Q: What does r²SCAN+SOC give for TaTiN2 (P321)?
A: The volume is 10.9 Å³/atom.

Q: What does WC give for Bi2O2Se (I4/mmm)?
A: The volume is 18.3 Å³/atom.
Experimentally, it has a volume of 18.49 Å³/atom (diffraction).

Task: estimate the GGA-PBEsol result for AgCu2AsS4 (I-42m).
Answer: softest optical mode frequency at q = 0 (negative if unstable) 36.97 cm⁻¹

Task: estimate the r²SCAN result for B19 MoIr (Pmma) (-2% uniaxial strain along [001]).
Answer: longest Ir–X distance (X = first-shell neighbor) 2.776 angstrom and mean strain normal to the load axis 0.487 %

Task: estimate the r²SCAN result for YAgS2 (P-3m1).
Answer: me* 0.61 m0

Task: estimate the GGA-PBEsol result for Nb10SnPb (C2/m) (-2.25% [100] uniaxial strain, lateral dimensions fixed).
Answer: D(E) averaged from about 0.4 eV below to about 0.4 eV above EF 0.819 states/eV per atom, energy difference ΔE with respect to the unstrained lattice 6.872 meV/atom and uniaxial stress (tension positive) -5.636 GPa

Task: estimate the GGA-PBEsol result for Na7SbO6 (R3).
Answer: volume 13.1 Å³/atom

Q: What does PET-OMat-S (machine-learned potential) give for ordered PtNiGe0.5Si0.5 (P4mm)?
A: The volume is 13.4 Å³/atom.